Benchmark for Sr3B2O6 (R-3c)

### Lattice constant a
| source | value | notes |
|---|---|---|
| expt. | 9.043 Å | diffraction |
| HSE06 hybrid DFT | 9.025 Å | calculated |
| r2SCAN meta-GGA | 9.075 Å | calculated |

### Volume
| source | value | notes |
|---|---|---|
| expt. | 13.48 Å³/atom | diffraction |
| DFT (PBEsol) | 13.24 Å³/atom | calculated |
| MACE-MPA-0 (machine-learned potential) | 14.11 Å³/atom | calculated |
| HSE06 hybrid DFT | 13.62 Å³/atom | calculated |
| r2SCAN meta-GGA | 13.48 Å³/atom | calculated |
| r²SCAN+rVV10 | 13.25 Å³/atom | calculated |
| MS1 | 13.89 Å³/atom | calculated |

### Lattice constant c
| source | value | notes |
|---|---|---|
| expt. | 12.566 Å | diffraction |
| r2SCAN meta-GGA | 12.52 Å | calculated |
| HSE06 hybrid DFT | 12.74 Å | calculated |